monoclinic Ag5Ge (#12) by RPA@r2SCAN (remark: doubtful: it includes the strain energy of another functional's geometry) → formation energy 0.11 eV/atom
Cu3AsS4 (P-43m), +3% uniaxial strain along [001] by MS-B86bl → volume 18.7 Å³/atom; vs expt.: unstrained Cu3AsS4 (Pmn21): volume = 18.46 Å³/atom (diffraction)
orthorhombic WTiV2S8 (#25) by rVV10 (remark: without LO-TO splitting) → highest zone-center phonon frequency 398 cm-1
quicklime by LDA → computed band gap 3.52 eV; vs expt.: band gap = 7.0 eV
orthorhombic In2Pu (#65) by HISS (remark: not the ground state) → net magnetic moment 0.00 μB/atom
tetragonal PdB (#141) by r2SCAN (remark: doubtful: the cell is unstable against strain in DFT) → shear modulus (Hill average) 15.64 GPa, Young's modulus (Hill average) 45.68 GPa, elastic constant C11 201.7 GPa, elastic constant C12 160.4 GPa, elastic constant C13 194.8 GPa, elastic constant C33 337.6 GPa
tetragonal Sn4Pt3RhLa2 (#115) by r2SCAN → volume 22.5 Å³/atom
Al3Cu4 (I4/mmm) by MACE-MPA-0 (machine-learned potential) → lowest optical phonon at the zone centre (negative if imaginary) 100.5 cm⁻¹